{"compound": "Ag1 Cu4 Lu1", "space_group": "No. 216", "method": "r²SCAN", "density [g/cm³]": 10.32, "energy above competing phases [meV/atom]": -51, "cohesive energy [eV/atom]": 4.03, "states at Fermi level [per eV per atom]": 0.56}
{"compound": "As1 Li1 Na2", "space_group": "No. 63", "method": "PBE", "calculated band gap [eV]": 0.37}
{"compound": "Cr1 Ni1 O3", "space_group": "No. 161", "method": "a test of r²SCAN+U's magnetic order (no splitting calculated)", "mean altermagnetic splitting in HSE06 [eV]": 0.000}
{"compound": "Cl6 Li3 Y1", "space_group": "No. 146", "method": "r²SCAN+rVV10", "net moment [μB per atom]": 0.00}
{"compound": "Li1 Pd1", "space_group": "No. 187", "method": "PBE", "volume [Å³ per atom]": 14.1, "observed": "volume = 13.85 Å³/atom (diffraction)"}
{"compound": "CsSnI2Cl", "space_group": "Cm", "method": "HSE06", "calculated least direct gap [eV]": 1.04}
{"compound": "Ga2 Ru1", "space_group": "No. 139", "method": "r²SCAN", "net moment [μB per atom]": 0.00}
{"compound": "K2MnPdBr6", "space_group": "P21/c", "method": "r²SCAN+U+rVV10", "energy of formation [eV per atom]": -1.27}